Simulation summary

monoclinic ordered Ge0.5Si2.5N4 (space group Pm), -1.5% biaxial strain in the (001) plane | DFT-PBE | calculated Eg 4.07 eV
rhombohedral Cd2SnSiO6 (space group R3), on the lattice of Mg2SnSiO6 | hybrid DFT (HSE06) | calculated Eg 4.32 eV
monoclinic ordered Ge0.4Si0.6 (space group Cm), at 2 GPa | hybrid DFT (HSE06) | calculated Eg 1.09 eV
monoclinic MoSTe (space group Cm) | GW (G₀W₀@PBEsol) | calculated Eg 0.99 eV
rhombohedral InGaO3 (space group R32), -2.25% biaxial strain in the (10-10) plane | GLLB-SC | calculated Eg 3.30 eV; vs measured: unstrained InGaO3 (β-Ga2O3 type, C2/m): band gap 3.3 eV (approximate)
zinc-blende BP (space group F-43m) | hybrid DFT (HSE06) | calculated Eg 1.96 eV; vs measured: band gap 2.0 eV (300 K)
LiTaO3 (space group R-3c), at 12 GPa | HSE06@PBE | calculated Eg 5.30 eV; vs measured: LiTaO3 (R3c) at ambient pressure: band gap 4.71 eV (UV absorption edge)
orthorhombic Pb2HfSnO6 (space group Pmm2), on the lattice of Pb2TiSnO6 | DFT-PBE | calculated Eg 2.43 eV
rhombohedral scandium aluminate (space group R3c), +2% biaxial strain in the (0001) plane | DFT-PBE | calculated Eg 4.42 eV
hexagonal MgTaHg6 (space group P-6m2) | DFT-PBEsol | calculated Eg 0.00 eV
indium(III) phosphide | DFT (LDA) | calculated Eg 0.43 eV; vs measured: band gap 1.34 eV (298 K)
tetragonal Cu2InGaTe4 (space group I-4) | PBE+D3(BJ) | calculated Eg 0.28 eV; vs measured: Cu2InGaTe4 (alloy, I-42d): band gap 1.27 eV (film, optical absorption)
orthorhombic W2CoB2 (space group Immm) | DFT-PBE | calculated Eg 0.00 eV
orthorhombic Mg2CdO3 (space group Immm), +3% biaxial strain in the (001) plane | HSE06@PBE | calculated Eg 3.04 eV
MnPtS2 (space group P-3m1) | DFT-PBE (remark: not the ground state) | calculated Eg 0.00 eV
monoclinic ordered In0.75Al0.25N (space group C2/m) | HSE06@PBE | calculated Eg 1.62 eV
tetragonal LuAgS2 (space group I41/amd), +1.6% biaxial strain in the (100) plane, other dimensions held | HSE06@PBE | calculated Eg 1.79 eV
Fe3CoPt3Ni5 (space group Pmmm) | DFT-PBE | calculated Eg 0.00 eV
InAl2As3 (space group P3m1) | GW (G₀W₀@PBE) | calculated Eg 1.57 eV
Pb3GeSn2 (space group I-4m2), at 3 GPa | r2SCAN+rVV10 | calculated Eg 0.00 eV
trigonal TiSn2SiO8 (space group P3m1), at 4 GPa | HSEsol | calculated Eg 5.15 eV
tetragonal TaWCo6 (space group P4/mmm), -1.2% uniaxial strain along [110] | DFT-PBE | calculated Eg 0.00 eV
trigonal HfPt2Se6 (space group P-3m1), +1% uniaxial strain along [1-100] | vdW-DF | calculated Eg 0.00 eV
GeBi2Te4, freestanding sheet, +1.6% biaxial strain in its plane | HSE06@PBE | calculated Eg 0.67 eV
WC-type VN (space group P-6m2), +2% uniaxial strain along [1-100] | DFT (LDA) | calculated Eg 0.00 eV; vs measured: unstrained VN (NaCl type, Fm-3m): band gap 0 eV (a metal, no gap)
wurtzite zinc(II) sulfide (space group P63mc), +2% biaxial strain in the (0001) plane | HSE06@PBE | calculated Eg 3.06 eV; vs measured: unstrained ZnS (2H, P63mc): band gap 3.91 eV (2 K, gap at Gamma)
tetragonal CsCu4S3 (space group P4/mmm), on the lattice of RbCu4S3 | DFT-PBEsol | calculated Eg 0.00 eV
trigonal ordered MnTe0.5Se0.5 (space group P3m1), spins alternating (11-20) planes | DFT-PBEsol | calculated Eg 0.89 eV; vs measured: MnTe0.5Se0.5 (alloy, P63mc): band gap 2.7 eV (film, UV-visible optical transmission)
rhombohedral Bi3Sb (space group R3m), +0.5% biaxial strain in the (0001) plane | DFT-PBEsol | calculated Eg 0.00 eV
cubic germanium oxide (space group P213) | HSE06@PBE | calculated Eg 5.15 eV; vs measured: GeO2 (rutile, P42/mnm): band gap 4.68 eV
orthorhombic ordered Hf0.75Zr0.25S2 (space group Pmm2) | HSE06@PBE | calculated Eg 1.74 eV
tetragonal CdVO3 (space group P4mm) | DFT-PBEsol | calculated Eg 0.00 eV